Computed values

crystal, space group, system, theory, remark, result, measured
CoPtNi2Si4, Pmm2, -, PET-OMat-S (machine-learned potential), without LO-TO splitting, ω_max(Γ) 414 cm-1, -
potassium tantalate, #65, -, r2SCAN, -, K_0 149 GPa, "KTaO3 (cubic perovskite, Pm-3m): bulk modulus = 235 GPa (adiabatic)"
TaAl2KO6, #148, -, MACE-MPA-0 (machine-learned potential), -, formation enthalpy -2.8 eV per atom, -
Hf2FeGe, Cmcm, -, PBEsol+DMFT, -, computed energy gap 0.0 eV, -
GaNb2, #139, -, MS0, -, computed energy gap 0.0 eV, -
Al3Cu8, #12, -, SevenNet-0 (machine-learned potential), -, VRH shear modulus G 29.50 GPa; isotropic Young's modulus in the Voigt–Reuss–Hill (VRH) scheme 82.19 GPa; ν_VRH 0.393; aggregate compressional wave velocity V_P 4.843 km/s; polycrystalline transverse sound velocity 2.032 km/s; θ_D^el 295.2 K, -
CoKCs2C6N6, #225, -, WC, doubtful: it includes the strain energy of another functional's geometry, formation enthalpy -0.1 eV per atom, -
Ta11W, Cmmm, -, PBEsol, -, N(E) within ~0.4 eV of E_F 1.211 states/eV per atom, -
Pb3PdPt2LaCa2, #38, -, r2SCAN, without LO-TO splitting, ω_max(Γ) 182 cm-1, -
Ni2PdPtMn2, #123, P = 2 GPa, PBEsol, -, relative volume variation -1.056 %, -
Ru6WSi5, #65, -, optB86b-vdW, -, N(E) within ~0.4 eV of E_F 0.673 states/eV per atom, -
Mo4W2Ta3, #164, -, EAM (force field), without LO-TO splitting, ω_max(Γ) 238 cm-1, -
C10H6Cl2N2S2, P-1, at 1 GPa, r²SCAN+D3(BJ), -, volume 12 A^3/atom, "C10H6Cl2N2S2 (P-1) at ambient pressure: volume = 12.72 Å³/atom (153 K, diffraction)"
InBi4Se7, P-3m1, +1% biaxial strain in the (0001) plane, r²SCAN+D3(BJ), -, cell parameter a 4.190 Å; lattice parameter c 22.53 Å; calculated density 7.286 g/cm^3; average distance from each atom to its closest neighbor 2.882 Å; distance from bismuth to the closest atom in its first coordination shell 2.843 Å; distance from bismuth to the furthest atom in its first coordination sphere 3.130 Å, -
NbSe2Cl2, -, "free-standing 2D crystal, uniaxial ΔL/L_0 = -2% along the in-plane direction orthogonal to a shortest lattice vector", HSE12, -, computed energy gap 2.5 eV, -
Tl2GeSe3, #2, -, optB88-vdW, doubtful: it includes the strain energy of another functional's geometry, formation enthalpy -0.4 eV per atom, -